* titanium nitride (TiN) (R3m, no. 160): r2SCAN cell volume per atom 9.6 A^3/atom [measured: TiN (Fm-3m): volume 9.49 Å³/atom (diffraction)]
* RuPtGeSi (Pmc2_1, no. 26): PBEsol cell volume per atom 14.6 A^3/atom
* LiNaAl2S4 (I-4): HSE06 cell volume per atom 21.4 A^3/atom
* LaNiAs (I41md): HSE06 cell volume per atom 20.4 A^3/atom
* GeSi10C (P3m1, no. 156), -2% (0001) biaxial strain: PBEsol cell volume per atom 18.0 A^3/atom
* magnesium zinc oxide (Mg3ZnO4) (Pmmm, no. 47): r2SCAN cell volume per atom 9.4 A^3/atom
* SnSi3 (R3m): PET-OMat-S (machine-learned potential) cell volume per atom 23.9 A^3/atom
* PtSi (C2/m): vdW-DF-cx cell volume per atom 16.3 A^3/atom [measured: PtSi (Pnma): volume 14.79 Å³/atom (diffraction)]